Computed values

r²SCAN+rVV10 gives CoSe (P4$_{2}$/mnm, No. 136) a calculated least direct gap of 0.44 eV. HSE06 gives Li2CaC4 (Pnma) a calculated least direct gap of 4.40 eV. r²SCAN+U gives NiMnCr$_{2}$O$_{6}$ (R3, No. 146) a calculated least direct gap of 1.22 eV. HSE06 gives ScNiSb (F$\bar{4}$3m, No. 216) a calculated least direct gap of 1.37 eV and a calculated band gap with spin-orbit coupling of 0.59 eV. When it is measured, the band gap is 0.38 eV (Arrhenius fit of resistivity). r²SCAN predicts that Ba$_{3}$Zn$_{2}$O$_{5}$ (Ccce, No. 68) has a calculated least direct gap of 2.28 eV. HSE06 predicts that CdZn3O4 (I-42m) has a calculated least direct gap of 1.89 eV. In the lab, CdZn3O4 (alloy, P63mc) shows a band gap of 2.46 eV (film, near-band-edge luminescence). HSE06 predicts that TlAcTe$_{2}$ (Fm$\bar{3}$m, No. 225) has a calculated least direct gap of 1.76 eV. HSE06 gives Ta$_{2}$O$_{5}$ (I4$_{1}$/amd, No. 141) a calculated least direct gap of 4.32 eV. Experimentally, Ta2O5 (Amm2) has a band gap of 4.0 eV (powder, diffuse reflectance). HSE06 predicts that BaMn$_{2}$Sb$_{2}$ (I4/mmm, No. 139) has a calculated least direct gap of 1.16 eV. Measurements on it find a band gap of 0.41 eV (tetragonal ThCr2Si2-type, four-probe electrical resistivity). HSE06 predicts that Li$_{2}$Sc$_{3}$Cr$_{3}$O$_{6}$(CO$_{3}$)$_{4}$ (P$\bar{1}$, No. 2) has a calculated least direct gap of 4.54 eV, a density of 3.40 g/cm³ and an energy above competing phases of 27 meV/atom. HSE06 predicts that Ag$_{2}$RhF$_{6}$ (P4$_{2}$/mnm, No. 136) has a calculated least direct gap of 0.96 eV. HSE06 predicts that MnFeF5 (P21/c) has a calculated least direct gap of 3.25 eV, a density of 3.67 g/cm³ and an energy above competing phases of 21 meV/atom. HSE06 predicts that Tl$_{2}$Cd$_{3}$Te$_{4}$ (Ibam, No. 72) has a calculated least direct gap of 1.17 eV and a calculated band gap with spin-orbit coupling of 0.76 eV. HSE06 gives Ra$_{2}$Mn$_{3}$CuAs$_{3}$Te (P4/nmm, No. 129) a calculated least direct gap of 1.00 eV and a calculated band gap with spin-orbit coupling of 0.83 eV. HSE06 gives α-PbO (P4/nmm, No. 129) a calculated least direct gap of 3.23 eV and a calculated band gap with spin-orbit coupling of 1.84 eV. When PbO (P4/nmm) is measured, the smallest direct gap is 2.84 eV (300 K, optical absorption) and the band gap is 1.92 eV (α-PbO litharge, tetragonal). r²SCAN+rVV10 gives YSc$_{3}$Te$_{6}$ (Fdd2, No. 43) a calculated least direct gap of 0.36 eV. HSE06 predicts that CsSi (I4$_{1}$/acd, No. 142) has a calculated least direct gap of 1.77 eV. B3LYP predicts that In$_{4}$W$_{8}$O$_{27}$ (Cmm2, No. 35) has a calculated least direct gap of 2.66 eV, a calculated band gap with spin-orbit coupling of 2.21 eV, a density of 6.82 g/cm³ and an energy above competing phases of 47 meV/atom. HSE06 predicts that RbH$_{2}$SeI (Pmma, No. 51) has a calculated least direct gap of 4.56 eV. r²SCAN predicts that Ca$_{2}$RuH$_{6}$ (Fm$\bar{3}$m, No. 225) has a calculated least direct gap of 2.83 eV. r²SCAN gives Sc2GaN3 (P2/m) a calculated least direct gap of 1.18 eV. r²SCAN+U gives NiWSiO$_{6}$ (P2, No. 3) a calculated least direct gap of 3.14 eV. r²SCAN+U predicts that Cu$_{3}$ZnFe$_{8}$O$_{16}$ (P1, No. 1) has a calculated least direct gap of 1.68 eV. SCAN predicts that BiNbO$_{4}$ (R3, No. 146) has a calculated least direct gap of 3.49 eV and a calculated band gap with spin-orbit coupling of 3.03 eV. In experiments on BiNbO4 (P-1), the band gap is 3.36 eV (powder, diffuse reflectance). In experiments on BiNbO4 (phase not stated), the band gap is 3.5 eV. r²SCAN+U+rVV10 predicts that LaFeSnO$_{5}$ (Pc, No. 7) has a calculated least direct gap of 2.76 eV. HSE06 gives Al$_{5}$C$_{3}$N (P6$_{3}$mc, No. 186) a calculated least direct gap of 2.45 eV. HSE06 gives Sc$_{2}$O$_{3}$ (R$\bar{3}$c, No. 167) a calculated least direct gap of 6.19 eV, a density of 3.94 g/cm³ and an energy above competing phases of 40 meV/atom. When Sc2O3 (Ia-3) is measured, the band gap is 6.0 eV (approximate) and the density is 3.86 g/cm³ (calculated theoretical (pore-free) density). r²SCAN predicts that SiN (P6$_{3}$/mmc, No. 194) has a calculated least direct gap of 3.25 eV. HSE06 gives MgB$_{3}$C$_{2}$N (C2/c, No. 15) a calculated least direct gap of 1.56 eV. r²SCAN+rVV10 gives ZrSnO3 (R-3c) a calculated least direct gap of 2.30 eV. HSE06 predicts that CaCuO2 (P4/mmm) has a calculated least direct gap of 3.08 eV, a density of 4.79 g/cm³ and an energy above competing phases of 15 meV/atom. r²SCAN+rVV10 predicts that GeSiS (P2, No. 3) has a calculated least direct gap of 0.58 eV.